When AlSCl [P2₁/m] is calculated with r2SCAN meta-GGA, the computed largest spacing between adjacent energy levels near the Fermi level is 4.380 eV and the computed occupied-unoccupied gap is 4.380 eV.

We ran TASK on neutral antisite zinc on the magnesium sublattice (site 1 of 2) in Mg₄CdZnO₆ [C2/m] (24-atom supercell) and found that its computed largest spacing between adjacent energy levels near the Fermi level is 3.634 eV and its computed occupied-unoccupied gap is 3.634 eV.

When neutral antisite sulfur on the selenium sublattice (site 2 of 3) in Zn₇SSe₆ [Imm2] (28-atom supercell) is calculated with HSE06 hybrid DFT, the computed largest spacing between adjacent energy levels near the Fermi level is 2.475 eV and the computed occupied-unoccupied gap is 2.475 eV.

We ran r2SCAN meta-GGA on a neutral scandium vacancy in YScO₃ [R-3] (40-atom supercell) and found that its computed largest spacing between adjacent energy levels near the Fermi level is 3.942 eV and its computed occupied-unoccupied gap is 0.803 eV. In the lab, YScO3 (phase not stated) shows a band gap of 5.8 eV (film, co-sputtered on Ge).

When manganese at the zinc position in ordered Cd₀.₇₅Zn₀.₂₅S₀.₇₅Te₀.₂₅ [P3m1] (1 out of 4) is calculated with HSE06 hybrid DFT, the computed largest spacing between adjacent energy levels near the Fermi level is 0.705 eV, the computed occupied-unoccupied gap is 0.705 eV, the total magnetic moment per cell is 5 μ_B and the maximum atom-resolved spin moment is 4.505 μ_B.

When P substituting for O (3-fold site) in AgGaO2 [Pna21] (1 in 16) is calculated with HISS, the computed largest spacing between adjacent energy levels near the Fermi level is 1.494 eV, the computed occupied-unoccupied gap is 1.494 eV, the total magnetic moment per cell is 1 μ_B and the maximum atom-resolved spin moment is 0.348 μ_B. Experiment gives undoped AgGaO2 (Pna21) a band gap of 2.2 eV (powder).

When a neutral fluorine interstitial defect in ScVO₃ [Pnma] (40-atom supercell) is calculated with HSE06 hybrid DFT (remark: doubtful), the computed largest spacing between adjacent energy levels near the Fermi level is 0.722 eV.

We ran HSE06 hybrid DFT on tellurium at the silicon position in Mg₂SiO₄ [Cmc2₁] (1 out of 10) and found that its computed largest spacing between adjacent energy levels near the Fermi level is 4.849 eV and its computed occupied-unoccupied gap is 4.849 eV. Experimentally, undoped Mg2SiO4 (forsterite, Pnma) has a band gap of 8.7 eV (300 K, normal-incidence specular reflectance).

We ran DFT-LDA on a neutral fluorine vacancy in RbNaPtF₆ [P312] (27-atom supercell) (remark: doubtful) and found that its computed largest spacing between adjacent energy levels near the Fermi level is 1.062 eV.

We ran HSE06 hybrid DFT on Mg substituting for Al (site 4 of 6) in Al3AsSb2 [Pm] (1 in 12) and found that its computed largest spacing between adjacent energy levels near the Fermi level is 1.211 eV and its computed occupied-unoccupied gap is 0.000 eV.

We ran HSE06 hybrid DFT on a neutral hydrogen interstitial defect in Cs₂BaSn₂Te₄ [C2/m] (27-atom supercell) and found that its computed largest spacing between adjacent energy levels near the Fermi level is 1.182 eV and its computed occupied-unoccupied gap is 0.000 eV.

When MnCO3 [P2/c] is calculated with HSE06 hybrid DFT (remark: not the ground state), the computed largest spacing between adjacent energy levels near the Fermi level is 4.767 eV, the computed occupied-unoccupied gap is 4.767 eV and the maximum atom-resolved spin moment is 4.460 μ_B. Measurements on MnCO3 (calcite, R-3c) find an ordered moment of 5 μB (for Mn).

When silicon at the phosphorus position in ordered In₀.₄Al₀.₆P₀.₂As₀.₈ [P1] (1 out of 4) is calculated with HSE06 hybrid DFT, the computed largest spacing between adjacent energy levels near the Fermi level is 1.777 eV and the computed occupied-unoccupied gap is 0.000 eV.

We ran MN15 on a neutral Pb-on-Cr antisite in K2PbCr2O8 [R-3m] (26-atom cell) (remark: doubtful: the cell's symmetry or starting geometry may have kept it from a lower structure) and found that its computed largest spacing between adjacent energy levels near the Fermi level is 1.971 eV and its computed occupied-unoccupied gap is 1.971 eV.

When CuZnGaSe3 [Cm] is calculated with HSE06 hybrid DFT, the computed largest spacing between adjacent energy levels near the Fermi level is 1.210 eV and the computed occupied-unoccupied gap is 1.210 eV.

We ran GGA-PBEsol on Ba₄NiO₆ [R-3c] and found that its computed largest spacing between adjacent energy levels near the Fermi level is 0.761 eV and its computed occupied-unoccupied gap is 0.761 eV.

When ordered Cd₀.₁₂₅Zn₀.₈₇₅S₀.₇₅Se₀.₂₅ [P3m1] is calculated with optPBE-vdW, the computed largest spacing between adjacent energy levels near the Fermi level is 1.389 eV and the computed occupied-unoccupied gap is 1.389 eV.

When a neutral sulfur vacancy (site 1 of 3) in K₂Sn₂S₅ [C2/c] (36-atom supercell) is calculated with GGA-PBEsol, the computed largest spacing between adjacent energy levels near the Fermi level is 0.732 eV and the computed occupied-unoccupied gap is 0.732 eV. In the lab, undoped K2Sn2S5 (monoclinic, C2/c) shows a band gap of 2.36 eV.

When lithium at the mercury position (site 2 of 3) in ordered Cd₀.₂₅Hg₀.₇₅Te [R3m] (1 out of 12) is calculated with HSE06 hybrid DFT, the computed largest spacing between adjacent energy levels near the Fermi level is 0.451 eV and the computed occupied-unoccupied gap is 0.000 eV.

When neutral antisite aluminum on the arsenic sublattice (site 3 of 3) in InAl₅As₆ [P1] (36-atom supercell) is calculated with r2SCAN+D3(BJ), the computed largest spacing between adjacent energy levels near the Fermi level is 0.601 eV and the computed occupied-unoccupied gap is 0.164 eV.

We ran r2SCAN0 on a neutral cadmium self-interstitial in H₈CdCuO₄Cl₄ [P-1] (36-atom supercell) and found that its computed largest spacing between adjacent energy levels near the Fermi level is 4.419 eV, its computed occupied-unoccupied gap is 4.419 eV, its total magnetic moment per cell is 0.000 μ_B and its maximum atom-resolved spin moment is 0.000 μ_B.

We ran r2SCAN meta-GGA on a neutral lithium vacancy in Li₂BaMnV₂O₈ [P-3] (42-atom supercell) and found that its computed largest spacing between adjacent energy levels near the Fermi level is 1.726 eV and its computed occupied-unoccupied gap is 0.053 eV.

When zinc at the cadmium position in CdHg₂STe₂ [Cm] (1 out of 6) is calculated with M06-SX, the computed largest spacing between adjacent energy levels near the Fermi level is 0.896 eV and the computed occupied-unoccupied gap is 0.896 eV.

We ran AM05 on selenium at the oxygen position in 2H-ScCuO₂ (1 out of 16) and found that its computed largest spacing between adjacent energy levels near the Fermi level is 1.767 eV and its computed occupied-unoccupied gap is 1.767 eV. In the lab, undoped ScCuO2 (phase not stated) shows an optical gap of 3.3 eV.